Calculated properties

Crystal & Space group & Case & observed & Functional & Remark & Result \\
\hline
palladium monogermanide & #198 & - & - & PW91 & doubtful: the average over energy may be far from the value at the Fermi level itself, and can even change the other way & electronic density of states near the Fermi level (within about 0.4 eV) 0.345 states/eV per atom \\
Al3GaN4 & Pm-3m & - & Al0.75Ga0.25N (alloy, wurtzite, P63mc): band gap = 5.25 eV (film, 300 K, deep-UV photoluminescence) & hybrid DFT (HSE06) & - & calculated largest energy gap near the Fermi level 3.285 eV; calculated energy separation between the highest filled and lowest empty states 3.285 eV \\
MgZn3O4 & P3m1 & (11-20) surface, 8.1 Å film & - & PBE+D3(BJ) & - & electron affinity 3.9 eV \\
(110) FeCoB surface & #69 & slab thickness = 3.6 Å & - & DFT (PBEsol) & - & magnetic moment per atom 1.1 μ_B/atom \\
Fe2Co3 & I4/mmm & (001) surface, 14.2 Å film & - & DFT (PBE) & - & magnetic moment per atom 2.1 μ_B/atom \\
Si3CGe2 & Cm & P substituting for C (site 1 of 2), 1 in 6 & - & DFT (PBEsol) & - & a-axis length 12.13 Å; unit-cell parameter b 3.714 Å; cell parameter along the c axis 10.31 Å; average distance from the impurity site to the 4 nearest atoms 2.373 Å; change in average atomic volume 3.265 % \\
(100) Al4BSb5 surface & #44 & slab thickness = 4.2 Å & - & DFT (PBE) & - & ionization potential (IP) 5.1 eV \\
(11-20) ordered Cd0.5Hg0.5S surface & #160 & slab thickness = 8.4 Å & - & LAK & doubtful: it includes the strain energy of another functional's geometry & surface energy γ 0.4 J m⁻² \\
ordered W0.75Mo0.25Si2 & #65 & neutral vacant W site (site 2 of 2), 36 atoms per supercell, pure elements as reference & - & PW91 & doubtful: it includes the strain energy of another functional's geometry & defect formation energy 2.9 eV \\
W4CrN5 & Amm2 & O substituting for N (site 3 of 5), 20% O & - & DFT (PBEsol) & doubtful: differences from other cells or methods may come from unequal k-meshes, smearings or other settings & maximum atom-resolved spin moment 2.134 μB \\
Ti3NbN4 & #123 & neutral vacant N site (next to 4 Nb and 2 Ti), simulation box of 32 atoms & - & DFT (PBE) & - & average outward displacement of the defect's nearest neighbors -0.024 Å; displacement d_max of the most displaced host atom 0.045 Å \\
K2ClBr & R-3m & neutral Cl vacancy, 28-atom cell & - & RPBE & - & total spin moment ms of the cell 0.983 μB; maximum atom-resolved spin moment 0.134 μB \\